Simulation summary

## Y5Sn3 in No. 193
B3LYP results
heat of formation: -0.82 eV per atom
measured: formation enthalpy = -582.4 kJ/mol (calorimetry)

## L12 FeNi3 in Pm-3m
HSEsol results
heat of formation: -0.24 eV per atom

## Ba3NiTa2O9 (barium nickel tantalate) in No. 164
RPBE results
heat of formation: -2.54 eV per atom

## CrB-type niobium monoboride
GGA-PBEsol results
heat of formation: -0.84 eV per atom

## CsSmGeSe4 in No. 19
DFT-LDA results
heat of formation: -1.16 eV per atom

## BaSn5 in No. 191
rev-vdW-DF2 results
heat of formation: -0.36 eV per atom

## HgIn2Se4 (mercury indium selenide) in No. 82
rVV10 results
heat of formation: -0.41 eV per atom

## K2AgVS4 in No. 70
DFT-LDA results
heat of formation: -0.98 eV per atom

## B2 NiGa in No. 221
r2SCAN+rVV10 results
heat of formation: -0.38 eV per atom
measured: formation enthalpy = -91 kJ/mol (B2)

## TmAu3 in No. 59
HSE06+D3 results
heat of formation: -0.78 eV per atom

## chalcopyrite silver selenogallate
PBE0 results
heat of formation: -0.59 eV per atom
measured: formation enthalpy = -239.4 kJ/mol (298 K, EMF)

## KGaSnSe4 in No. 23
revPBE results
heat of formation: -0.71 eV per atom